Simulation summary

compound	symmetry	case	theory	calculated band gap [eV]	measured
Pb2SnHgTe4	P4mm	-	r²SCAN	0.00	-
Ga2AlAs2Sb	I-4m2	biaxial ε∥ = +0.5%, (001) plane	HSE06	0.93	-
Cu6SnSb	Pmm2	ε_[001] = +1.5%, uniaxial	PBE	0.00	-
LiBa2LaTi4O12	I4/mmm	-	PBEsol	1.92	-
ordered Ge0.1875Si0.8125	Pm	biaxial ε∥ = +1.5%, (001) plane	PBE0@PBE	1.70	-
ordered Zr0.5Hf0.5O2	P-4m2	-	PW91	4.29	-
PtReS4	P2/m	-	LDA (VWN)	0.00	-
InSn	Cmme	-4.5% biaxial strain in the (100) plane	PBE	0.00	unstrained InSn (phase not stated): band gap 0 eV (a metal, no gap)
ordered HfS1.75Se0.25	Pm	-	LDA	0.61	-
PdSb4	Ccce	-	WC	0.00	-
Cs2Pb2Cl3Br3	Cm	-	HSE06@PBE	2.12	CsPbBr1.5Cl1.5 (alloy, Pnma): band gap 2.6 eV (diffuse reflectance)
RbAuSe	Cmcm	+4.5% shear strain between [001] and [010]	PBE0@PBE	3.32	-
ordered Mg0.5Cd0.5Te	P-4m2	-	HSE06@PBE	2.10	-
ordered Ti0.75Zr0.25O2	P-4m2	-	PBEsol	2.39	-
SrCd2P2	P-3m1	-	HSE06	1.66	band gap 1.29 eV (a direct gap, at 298 K, by photoluminescence, on a powder)
LaFeO3	Pnma	biaxial ε∥ = +0.75%, (010) plane	PBEsol	0.00	-
HfTaAlC	P-3m1	P-3m1 chemical order, 0% hetero-pairs	r²SCAN	0.00	-
ScTaO4	Cmmm	-	HSE06	4.04	-
In2Ge2O5	P-3m1	at the lattice parameters of Lu2Ge2O5	HSE06@PBE	1.07	-
CdMgSSe	P3m1	-	HSE06	2.33	-
SnSi5Ge6	Pm	ε_[100] = +0.8%, uniaxial	LDA	0.29	-
Cd2SnGeO6	R3	-	PBEsol	0.87	-
BaSrCdAs2	P3m1	-	HSE06+D3(BJ)	0.32	-
YAlO3	R-3c	ε_[0001] = -3.6%, uniaxial	GW (G0W0 from PBE)	6.87	-
ReVS2Se2	P-6m2	-	r²SCAN+rVV10	0.00	-
CuAu-ordered GaAlN2	P-4m2	-1.5% biaxial strain in the (110) plane	LDA	2.91	-
BaSrHf2O6	P4/mmm	biaxial ε∥ = +1.6%, (110) plane	PBE0@PBE	5.97	-
Cu2SnS3	Cc	biaxial ε∥ = +1.2%, (001) plane	WC	0.00	-
ordered WS1.5Se0.5	P3m1	-	PBE+D3(BJ)	0.81	-
ordered Si0.875Ge0.125	P-43m	biaxial ε∥ = +1.2%, (001) plane	HSE06@PBE	0.86	-
ordered Mo0.5W0.5Te2	P-3m1	-	LDA	0.72	-
rutile GeO2	P42/mnm	-	PBEsol	0.94	band gap 4.68 eV (rutile, 10 K, optical absorption)